A two-dimensional crystal of Bi3 Sb1 Te6 (space group Pm) (2-layer-thick film) was studied in r2SCAN+rVV10 (remark: doubtful), where its electron affinity equals 4.4 eV.

Al7 In1 N4 P4 (space group Cm) was studied in r²SCAN, where its lattice constant a equals 23.23 Å, its lattice constant b equals 3.542 Å, its lattice constant c equals 6.121 Å and its β of the conventional cell equals 103.3 °.

Within GGA-PBEsol, an In(110) slab (space group Im-3m) (13.2 Å slab) is found to have a theoretical band gap of 0.0 eV. When bulk In (I4/mmm) is measured, the band gap is 0 eV (a metal, no gap).

Within GGA-PBEsol, C1 N1 Ti2 (space group R-3m) (remark: doubtful: it includes the strain energy of another functional's geometry) is found to have a formation energy of -1.6 eV per atom.

Within GGA-PBE, Al4 As1 P3 (space group P-43m) (remark: doubtful: it includes the strain energy of another functional's geometry) is found to have an energy of mixing from AlAs and AlP in the F-43m structure of 5.839 meV/atom.

Mg6SiSn2 (space group Immm) was studied in GGA-PBEsol, where its bulk modulus equals 47 GPa.

A slab cut parallel to the (001) plane of Ni1 O1 (t ≈ 8 Å, outermost Ni atoms replaced with Mg) was studied in WC, where its net magnetic moment equals 0.5 μB per atom.

Within GGA-PBEsol, a neutral N vacancy (next to 2 Ge and 1 Si) in Ge5SiN8 (space group I-4) (28-atom cell, from the pure elements) is found to have a formation energy of 3.3 eV.

C1 Hf2 Si1 (space group Pmn21) was studied in rev-vdW-DF2, where its density of states within about 0.4 eV of the Fermi level equals 0.435 states/eV per atom.

Within LDA, a phosphorus substitutional on selenium in Hf3 S4 Se2 (space group P-3m1) (sublattice concentration 1/8) (remark: doubtful: it includes the strain energy of another functional's geometry) is found to have a substitution energy of 1.9 eV.

Within GGA-PBE, the (11-20) surface of CdInAlO4 (space group R3m) (5.0 Å film) is found to have an ionization potential of 5.6 eV.

an Ir1 Si2 Ti1(001) slab (space group P21/m) (12.0 Å slab) was studied in GGA-PBEsol, where its work function equals 5.0 eV.

Within GGA-PBE, a Cu1 O1(101) slab (space group P42/mmc) (10.2 Å slab) is found to have a work function of 5.5 eV. As measured, Cu1 O1 (C2/c) has a work function of 5.34 eV (photoelectric threshold of semiconductor, surface possibly not fully clean).

fcc Li was studied in SevenNet-0 (machine-learned potential), where its volume equals 20 Å³ per atom. Experiment gives Li (Fm-3m) a volume of 21.35 Å³/atom (diffraction).

Within RPBE, a Cd1 Mg1 Se2(10-10) slab (space group P63mc) (11.2 Å slab) is found to have an electron affinity of 4.3 eV.

Within GGA-PBE, Al3GaO6 (space group Cm) is found to have a mean distance from Ga to its 4 nearest neighbours of 1.979 Å and a mean distance from Al to its 4 nearest neighbours of 1.830 Å.